Simulation summary

- triclinic In7SnAs5Sb (space group No. 1), far pair: DFT-LDA (remark: doubtful: it includes the strain energy of another functional's geometry) pair binding energy (negative = bound) -0.011 eV
- rhombohedral Pd3Ge4 (space group No. 166): DFT (PBEsol) lowest Γ-point phonon frequency excluding acoustic modes (imaginary reported as negative) 51.64 cm^-1
- CdHg3Te4 (space group P-4m2), Ga substituting for Hg (site 2 of 2), 1 in 12: DFT-LDA substitution energy 0.21 eV
- Ra2AuO3, (001)-oriented film, about 13 Å thick (on the ordered crystal's own axes): DFT (PBEsol) N(E) within ~0.2 eV of E_F 0.070 states/eV per atom
- Ti2SiSb3 (space group P-4m2), Cd substituting for Sb (9-fold site), 1 in 12: HISS+SOC N(E) within ~0.4 eV of E_F 0.307 states/eV per atom
- monoclinic InAl7P4As4 (space group No. 6), Te_P center (site 2 of 4), 1 in 16: PET-OMAD-S (machine-learned potential) substitution energy 0.33 eV
- orthorhombic MgSn2O3 (space group No. 25): HSE06+D3 a 3.795 Å, lattice constant b 11.38 Å, c lattice constant 4.836 Å, calculated density 4.927 g/cm3, mean NN distance 2.069 Å, mean spacing of neighbouring layers 4.836 Å
- BaAuSn (space group P-6m2), (11-20) surface, 12.2 Å film: hybrid DFT (HSE06) work function 3.57 eV
- AgSbGa2S5 (space group P3m1), sheet, 1 layer: rev-vdW-DF2 enthalpy of formation -0.44 eV per atom
- Ag2In2STe3 (space group C2), O substituting for S, 1 in 4: r2SCAN+rVV10 substitution energy -0.42 eV
- monoclinic Cs3K2AgBi2 (space group No. 12): PBEsol0 theoretical band gap 1.49 eV
- orthorhombic NiV2O6 (nickel metavanadate) (space group No. 38), Sn_V center (7-fold site), 1 in 8: PBEsol+DMFT long-time d-shell moment in the paramagnet (maximum over sites) 1.794 μ_B, maximum short-time (τ = 0) d-shell moment 1.860 μ_B
- TaRu2Ge, (100)-oriented film, about 8 Å thick (on the ordered crystal's own axes), with Fe for the outermost Ru: hybrid DFT (HSE06) theoretical band gap 0.00 eV
- monoclinic Ni2P2O7 (nickel diphosphate) (space group No. 12), (110) surface plane, 9.9 Å film: hybrid DFT (HSE06) (remark: not the ground state) valence band maximum below the vacuum level 8.19 eV
- orthorhombic UWC2(001) slab (space group No. 62), 16.5 Å film: DFT (r2SCAN) mean NN distance 2.158 Å, slab thickness d between the centres of the outermost atoms 15.83 Å, shortest nearest-neighbor distance 1.985 Å
- tetragonal Mg6AuGa (space group No. 139): PET-MAD-S 1.6 (machine-learned potential) (remark: without LO-TO splitting) ω_max(Γ) 252 cm^-1
- tetragonal ordered CoGe0.2Si0.8(110) slab (space group No. 83), 13.6 Å film: DFT (PBEsol) E_surf 1.27 J m-2
- tetragonal La2CrIr3P4 (space group No. 115), V_La^× center, 30-atom cell: PBEsol+DMFT (remark: not the ground state) long-time d-shell moment in the paramagnet (maximum over sites) 2.859 μ_B, maximum short-time (τ = 0) d-shell moment 3.295 μ_B
- trigonal Ru2CoAl3 (space group No. 164): DFT (r2SCAN) N(E) within ~0.4 eV of E_F 0.667 states/eV per atom
- tetragonal Ga2Se2Te (space group No. 109): revTPSS theoretical maximum gap around the Fermi energy 1.877 eV, theoretical E_gap (HOMO-LUMO) 1.877 eV
- orthorhombic Hg4Sn2SiGeAs8 (space group No. 38): PET-MAD-S 1.6 (machine-learned potential) transverse elastic wave velocity in the polycrystal 1.928 km s⁻¹, θ_D from the mean sound velocity 215.2 K
- orthorhombic MnFeB2(010) slab (space group No. 38), 4.3 Å film: HISS theoretical band gap 0.00 eV
- Heusler Mn2VAl: DFT (PBEsol) (remark: doubtful) N(E) within ~0.4 eV of E_F 0.691 states/eV per atom, spin polarisation in the vicinity of the Fermi level -74.86 %, highest spin moment of any atom 1.313 μ_B [lab value: ordered moment = 1.5 μB (for Mn, give or take 0.3, by neutron diffraction)]
- tetragonal SrCu2Si2 (space group No. 139), Pt_Cu center, 1 in 10: DFT (PBEsol) substitution energy -1.34 eV
- UI2O8 (space group P21/c), S substituting for O (site 2 of 4), 1 in 32: SevenNet-l3i5+D3(BJ) (machine-learned potential) substitution energy 2.73 eV
- KCdSbCl6 (space group P312), (11-20) surface, 10.3 Å film: DFT (r2SCAN) E_surf 0.16 J m-2
- tetragonal NbIn (space group No. 139), V_Nb^× center, 24-atom cell, Nb-rich: DFT (PBEsol) formation energy 1.71 eV
- tetragonal Mg2PdAu4Zn (space group No. 123), Hg_Au center, 1 in 16: DFT (r2SCAN) N(E) within ~0.4 eV of E_F 0.284 states/eV per atom
- monoclinic ordered Sn0.2Si0.8 (space group No. 15), As_Si center (site 2 of 4), 1 in 24: DFT-LDA theoretical E_gap (HOMO-LUMO) 0.000 eV
- tetragonal Sr2Pt3AuGe4 (space group No. 115), V_Pt^× center (4-fold site), 30-atom cell, from the pure elements: hybrid DFT (HSE06) (remark: doubtful: it includes the strain energy of another functional's geometry) formation energy 1.44 eV
- monoclinic CsHgBrI2(010) slab (space group No. 11), 6.7 Å film: DFT (PBEsol) E_surf 0.05 J m-2
- HfV2WN2 (space group P4mm), (110) surface, 6.5 Å film: MS1 (remark: doubtful: it includes the strain energy of another functional's geometry) E_surf 2.02 J m-2